First-principles data

compound	symmetry	case	functional	volume per atom [Å³ per atom]	observed
Hg$_2$SeTe	P3m1, No. 156	uniaxial strain ∥ [1$\bar{1}$00]: +0.75%	PBEsol	31.7	-
Sr$_2$Cu$_2$GeSi	P4mm, No. 99	-	r2SCAN	22.1	-
Nb$_2$RuZn	P4/mmm, No. 123	-	LDA	15.3	-
Y2SiAlC	P4/mmm	-	PBEsol	18.4	-
Zr$_2$Ti$_3$Al	R$\bar{3}$m, No. 166	-	r2SCAN+SOC	19.1	-
Cu$_2$HgSnSe$_2$STe	Cm, No. 8	-	HSE06	25.3	-
SnSi2	I-4m2	+1% biaxial strain in the (001) plane	r2SCAN	24.9	-
BaZrN2	P4/nmm	-	MS0	18.2	-
Ba3Si5	P-62m	-	HSE06	28.3	-
BaCo$_2$F$_6$	P$\bar{3}$1m, No. 162	uniaxial strain ∥ [11$\bar{2}$0]: +0.8%	r2SCAN	15.6	-
Ga$_3$Al$_3$P$_2$As$_4$	P3m1, No. 156	-	PBEsol	21.9	-
BaGa	R$\bar{3}$m, No. 166	uniaxial strain ∥ [11$\bar{2}$0]: +3%	BEEF-vdW	41.2	-
CdInAsS	R3m, No. 160	-	PBEsol	26.5	-
GeN	Pnnm, No. 58	-	r2SCAN	14.6	-
YNi$_4$Al	Cmmm, No. 65	-	r2SCAN	13.8	-
Ga3SeP2	Immm	-	HSE06	17.7	-
CuAu-ordered CuAlSe$_2$	P$\bar{4}$m2, No. 115	uniaxial strain ∥ [110]: -1.6%	LDA	20.1	unstrained CuAlSe2 (I-42d): volume = 21.54 Å³/atom (diffraction)
MoAgNi2	I4/mmm	-	HSE06	13.1	-
CsAuTe	Cmcm	-	BEEF-vdW	46.7	CsAuTe (Pmma): volume = 39.55 Å³/atom (diffraction)
InAlN$_2$	R3m, No. 160	biaxially strained by +1.5% in the (10$\bar{1}$0) plane	SevenNet-0 (machine-learned potential)	13.5	-
Pd$_2$In	Fd$\bar{3}$m, No. 227	-	optB88-vdW	18.4	-
CSi$_7$	P$\bar{4}$m2, No. 115	-	r2SCAN	17.4	-
LaNi$_2$As$_2$	P$\bar{3}$m1, No. 164	-	PBEsol	18.4	-
CuAl2-type Ta2Ni	I4/mcm	-3% biaxial strain in the (001) plane	PBEsol	14.7	unstrained Ta2Ni (I4/mcm): volume = 15.69 Å³/atom (diffraction)
Nb	Fddd, No. 70	-	GAM	18.5	Nb (Im-3m): volume = 18.07 Å³/atom (diffraction)
MgTiRuIr	F$\bar{4}$3m, No. 216	-	LDA	14.0	-
Ga$_2$PN	P4/mmm, No. 123	-	GAM	13.8	-
MnSnS$_4$	P2/m, No. 10	-	rVV10	20.7	-
Al$_3$GaO$_6$	Pc, No. 7	-	PBEsol	8.6	-
CaYPt$_2$	P4/mmm, No. 123	uniaxial strain ∥ [001]: -1.5%	PET-OMat-S (machine-learned potential)	21.5	-
Y2C3N6	C2/m	-4.5% biaxial strain in the (001) plane	PET-OMAD-S (machine-learned potential)	11.6	-
SrAg5Zn	I-4m2	-	SevenNet-l3i5 (machine-learned potential)	20.5	-